DFT results

## Y3Ag4Ge4 in Immm, orthorhombic
r²SCAN results
intraband plasma frequency Ω_p: 3.0 eV
Fermi velocity v_F (rms): 0.58 ×10⁶ m/s
spin-summed Fermi-level DOS: 0.20 per eV per atom
electron-phonon coupling parameter λ_ep: 0.24
transport EPC parameter: 0.24
phonon energy ħω where cumulative λ_tr(ω) reaches λ_tr/2: 13 meV

## La3InGa2 in P4/mmm, tetragonal
r²SCAN results
plasma energy ħω_p along a: 3.5 eV
c-axis plasma frequency: 2.8 eV

## NaCl-type YAs
r²SCAN results
intraband plasma frequency Ω_p: 1.7 eV
Fermi velocity v_F (rms): 0.61 ×10⁶ m/s
ω_log: 20 meV
Allen–Dynes root-mean-square phonon frequency ω_2: 22 meV
λ⟨(ħω)²⟩: 45 meV²
phonon energy at 50% of the integrated e-ph coupling strength λ: 22 meV

## Ta4CoP in P4/mcc
r²SCAN results
intraband plasma frequency Ω_p: 2.0 eV
Fermi velocity v_F (rms): 0.24 ×10⁶ m/s
spin-summed Fermi-level DOS: 0.41 per eV per atom
electron-phonon coupling parameter λ_ep: 0.38
transport EPC parameter: 0.38
phonon energy ħω where cumulative λ_tr(ω) reaches λ_tr/2: 15 meV

## Y2Au in Pnma, orthorhombic
r²SCAN results
intraband plasma frequency Ω_p: 2.4 eV
Fermi velocity v_F (rms): 0.26 ×10⁶ m/s
spin-summed Fermi-level DOS: 0.87 per eV per atom
electron-phonon coupling parameter λ_ep: 0.45
transport EPC parameter: 0.46
phonon energy ħω where cumulative λ_tr(ω) reaches λ_tr/2: 11 meV

## Ti2Ir3In2 in R-3m, rhombohedral
PBEsol+SOC results
intraband plasma frequency Ω_p: 3.2 eV
Fermi velocity v_F (rms): 0.40 ×10⁶ m/s
spin-summed Fermi-level DOS: 0.43 per eV per atom
electron-phonon coupling parameter λ_ep: 0.25
transport EPC parameter: 0.24
phonon energy ħω where cumulative λ_tr(ω) reaches λ_tr/2: 14 meV

## BaAl2 in Fd-3m, cubic
r²SCAN results
intraband plasma frequency Ω_p: 4.9 eV
Fermi velocity v_F (rms): 0.69 ×10⁶ m/s
ω_log: 15 meV
Allen–Dynes root-mean-square phonon frequency ω_2: 18 meV
λ⟨(ħω)²⟩: 210 meV²
phonon energy at 50% of the integrated e-ph coupling strength λ: 14 meV

## BaAuSn3 in I4mm
PBEsol+SOC results
intraband plasma frequency Ω_p: 4.3 eV
Fermi velocity v_F (rms): 0.89 ×10⁶ m/s
ω_log: 8.2 meV
Allen–Dynes root-mean-square phonon frequency ω_2: 11 meV
λ⟨(ħω)²⟩: 39 meV²
phonon energy at 50% of the integrated e-ph coupling strength λ: 8.1 meV

## Pt5AgSi in P4/mmm, tetragonal
r²SCAN results
intraband plasma frequency Ω_p: 6.1 eV
Fermi velocity v_F (rms): 0.56 ×10⁶ m/s
spin-summed Fermi-level DOS: 0.70 per eV per atom
electron-phonon coupling parameter λ_ep: 0.43
transport EPC parameter: 0.42
phonon energy ħω where cumulative λ_tr(ω) reaches λ_tr/2: 11 meV

## Zr2Ti2C3 in C2/m, monoclinic
r²SCAN results
intraband plasma frequency Ω_p: 3.5 eV
Fermi velocity v_F (rms): 0.40 ×10⁶ m/s
spin-summed Fermi-level DOS: 0.37 per eV per atom
electron-phonon coupling parameter λ_ep: 0.28
transport EPC parameter: 0.31
phonon energy ħω where cumulative λ_tr(ω) reaches λ_tr/2: 36 meV

## merenskyite (PdTe2)
r²SCAN results
intraband plasma frequency Ω_p: 5.3 eV
Fermi velocity v_F (rms): 0.75 ×10⁶ m/s
ω_log: 9.7 meV
Allen–Dynes root-mean-square phonon frequency ω_2: 12 meV
λ⟨(ħω)²⟩: 77 meV²
phonon energy at 50% of the integrated e-ph coupling strength λ: 10 meV
expt.: plasma energy 4.5 eV (roughly, in the basal plane, at a low temperature, from the optical conductivity's spectral weight, on a single crystal)

## MnP-type MoAs in Pnma, orthorhombic
r²SCAN results
plasma energy ħω_p along a: 3.4 eV
plasma frequency along the b axis: 3.3 eV
c-axis plasma frequency: 2.4 eV

## La2Au6Si3 in P-62m, hexagonal
PBEsol+SOC results
intraband plasma frequency Ω_p: 3.1 eV
Fermi velocity v_F (rms): 0.41 ×10⁶ m/s
spin-summed Fermi-level DOS: 0.43 per eV per atom
electron-phonon coupling parameter λ_ep: 0.50
transport EPC parameter: 0.49
phonon energy ħω where cumulative λ_tr(ω) reaches λ_tr/2: 8.6 meV

## YIr3B2 in P6/mmm, hexagonal
r²SCAN results
intraband plasma frequency Ω_p: 4.4 eV
Fermi velocity v_F (rms): 0.57 ×10⁶ m/s
spin-summed Fermi-level DOS: 0.30 per eV per atom
electron-phonon coupling parameter λ_ep: 0.98
transport EPC parameter: 1.09
phonon energy ħω where cumulative λ_tr(ω) reaches λ_tr/2: 7.4 meV

## La2Zn7In in P-4m2
r²SCAN results
plasma energy ħω_p along a: 4.9 eV
c-axis plasma frequency: 3.9 eV

## Hf2AlN MAX phase
r²SCAN results
intraband plasma frequency Ω_p: 4.4 eV
Fermi velocity v_F (rms): 0.60 ×10⁶ m/s
spin-summed Fermi-level DOS: 0.33 per eV per atom
electron-phonon coupling parameter λ_ep: 0.33
transport EPC parameter: 0.34
phonon energy ħω where cumulative λ_tr(ω) reaches λ_tr/2: 21 meV

## Mg2Rh4AlGe in P4/mmm, tetragonal
r²SCAN results
intraband plasma frequency Ω_p: 4.7 eV
Fermi velocity v_F (rms): 0.79 ×10⁶ m/s
spin-summed Fermi-level DOS: 0.19 per eV per atom
electron-phonon coupling parameter λ_ep: 0.06
transport EPC parameter: 0.08
phonon energy ħω where cumulative λ_tr(ω) reaches λ_tr/2: 20 meV

## YScAu4 in P4/mmm, tetragonal
PBEsol+SOC results
intraband plasma frequency Ω_p: 4.3 eV
Fermi velocity v_F (rms): 0.62 ×10⁶ m/s
spin-summed Fermi-level DOS: 0.35 per eV per atom
electron-phonon coupling parameter λ_ep: 0.19
transport EPC parameter: 0.20
phonon energy ħω where cumulative λ_tr(ω) reaches λ_tr/2: 9.7 meV

## TaO in Pm-3m, cubic
r²SCAN results
intraband plasma frequency Ω_p: 5.4 eV
Fermi velocity v_F (rms): 0.72 ×10⁶ m/s
spin-summed Fermi-level DOS: 0.26 per eV per atom
electron-phonon coupling parameter λ_ep: 0.50
transport EPC parameter: 0.54
phonon energy ħω where cumulative λ_tr(ω) reaches λ_tr/2: 17 meV

## D022 HfGa3 in I4/mmm
r²SCAN results
plasma energy ħω_p along a: 5.7 eV
c-axis plasma frequency: 5.2 eV

## RhPtSb2 in P-3m1, trigonal
r²SCAN results
intraband plasma frequency Ω_p: 6.3 eV
Fermi velocity v_F (rms): 0.83 ×10⁶ m/s
ω_log: 9.4 meV
Allen–Dynes root-mean-square phonon frequency ω_2: 12 meV
λ⟨(ħω)²⟩: 100 meV²
phonon energy at 50% of the integrated e-ph coupling strength λ: 8.0 meV

## MnIr4 in I4/m, tetragonal
PBEsol results
spin-resolved plasma frequency ω_p (each spin): 3.5 eV
density of states at the Fermi level per spin: 0.43 per eV per atom
electron-phonon coupling strength for carriers of either spin: 0.45
transport e-ph coupling strength for each spin direction: 0.46

## SrPtIn6 in P4/mmm, tetragonal
r²SCAN results
plasma energy ħω_p along a: 5.5 eV
c-axis plasma frequency: 4.2 eV

## Mg6Cu16Si7 in Fm-3m, cubic
r²SCAN results
intraband plasma frequency Ω_p: 4.5 eV
Fermi velocity v_F (rms): 0.75 ×10⁶ m/s
spin-summed Fermi-level DOS: 0.18 per eV per atom
electron-phonon coupling parameter λ_ep: 0.22
transport EPC parameter: 0.22
phonon energy ħω where cumulative λ_tr(ω) reaches λ_tr/2: 19 meV